Compound, Space group, Case, Functional, Remark, Result, experiment
Al6 As1 P3 Sb2, P3m1, "neutral P-on-As antisite defect (P_As), 48-atom cell", HSE06, -, theoretical maximum gap around the Fermi energy 0.792 eV; theoretical HOMO-LUMO energy gap ΔE_HL 0.792 eV, -
α-LaB₃O₆, -, "H atom occupying an O lattice site (H_O) (site 1 of 3), 1 in 36", HSE06, -, theoretical maximum gap around the Fermi energy 3.284 eV; theoretical HOMO-LUMO energy gap ΔE_HL 2.605 eV; total spin magnetic moment of the cell 1 Bohr magnetons; largest local spin magnetic moment μ_spin 0.136 Bohr magnetons, -
As1 Ga2 In3 P4, Cm, -, B3LYP, -, theoretical maximum gap around the Fermi energy 1.819 eV; theoretical HOMO-LUMO energy gap ΔE_HL 1.819 eV, -
Ag2 C1 O3, P2₁/m, "P atom occupying a C lattice site (P_C), 12.5% P", HSE06, -, theoretical maximum gap around the Fermi energy 1.353 eV; theoretical HOMO-LUMO energy gap ΔE_HL 0.000 eV, "Ag2 C1 O3 (P21/m): optical gap 2.36 eV (from a Tauc plot for an indirect gap, at an unstated temperature, by diffuse reflectance, on a powder)"
Al2 Cu1 Ga3 O8, Imm2, -, HSE06, doubtful, theoretical maximum gap around the Fermi energy 1.152 eV, -
Cl6 K3 Y1, R-3, "I atom occupying a Cl lattice site (I_Cl), 1 in 18", LDA, -, theoretical maximum gap around the Fermi energy 4.410 eV; theoretical HOMO-LUMO energy gap ΔE_HL 4.410 eV, -
ThFeH6, R-3m, "Y substituting for Th, 1 in 4", PBEsol, -, theoretical maximum gap around the Fermi energy 1.017 eV; theoretical HOMO-LUMO energy gap ΔE_HL 0.000 eV, -
Co1 Na2 O4 Sn1, P2/m, "Pb atom occupying a Sn lattice site (Pb_Sn), 1 in 4", GW (G0W0@HSE06), -, theoretical maximum gap around the Fermi energy 2.681 eV; theoretical HOMO-LUMO energy gap ΔE_HL 2.681 eV, -
BaFe2F8, C2, "neutral F vacancy (site 2 of 4), 33-atom cell", r²SCAN, "doubtful: the moment doesn't fit the electron count, so bands are partly filled on this k-mesh", theoretical maximum gap around the Fermi energy 2.201 eV; theoretical HOMO-LUMO energy gap ΔE_HL 0.000 eV, -
Cd2 Pb2 S3 Te1, P1, -, HSE06, -, theoretical maximum gap around the Fermi energy 1.160 eV; theoretical HOMO-LUMO energy gap ΔE_HL 1.160 eV, -
Be1 Cu2 Si1 Te4, I-42m, "Sb atom occupying a Te lattice site (Sb_Te), 1 in 16", HSE06, -, theoretical maximum gap around the Fermi energy 0.368 eV; theoretical HOMO-LUMO energy gap ΔE_HL 0.000 eV, -
Ba1 H4 I2 O2, C2/c, "S atom occupying an I lattice site (S_I), 1 in 8", DD-r2SCANH, doubtful, theoretical maximum gap around the Fermi energy 3.444 eV, -
Cd4 Se5 Te1 Zn2, Cm, -, PBEsol, -, theoretical maximum gap around the Fermi energy 0.568 eV; theoretical HOMO-LUMO energy gap ΔE_HL 0.568 eV, -
I6 Mg2 V1, P-1, -, DSH, -, theoretical maximum gap around the Fermi energy 4.899 eV; theoretical HOMO-LUMO energy gap ΔE_HL 4.899 eV; largest local spin magnetic moment μ_spin 2.731 Bohr magnetons, -
Ga4 O7 Sr1, C2/c, "S atom occupying an O lattice site (S_O) (site 1 of 4), 1 in 14", r²SCAN, -, theoretical maximum gap around the Fermi energy 2.143 eV; theoretical HOMO-LUMO energy gap ΔE_HL 2.143 eV, -
K1 Nb1 O3, Pm, -, HSE06, -, theoretical maximum gap around the Fermi energy 3.615 eV; theoretical HOMO-LUMO energy gap ΔE_HL 3.615 eV, -